How well do first-principles methods describe PuAl2 (Fd-3m)?

Formation energy: calculated: r²SCAN -0.478 eV/atom | expt.: -140 kJ/mol, or -0.49 eV/atom (formation enthalpy); -141.9 kJ/mol, or -0.4902 eV/atom (formation enthalpy); -142.3 kJ/mol, or -0.4915 eV/atom (formation enthalpy, solution calorimetry)
Band gap: calculated: r²SCAN 0.00 eV | expt.: 0 eV (MgCu2 type, metallic, no gap)
Lattice constant a: calculated: GGA-PBEsol 7.659 Å | expt.: 7.84 Å (MgCu2 type, Pu-rich); 7.815 Å (MgCu2 type); 7.831 Å (Cu2Mg type)
Density: calculated: r²SCAN 8.24 g/cm³ | expt.: 8.06 g/cm³ (Cu2Mg type, X-ray); 8.089 g/cm³ (X-ray density)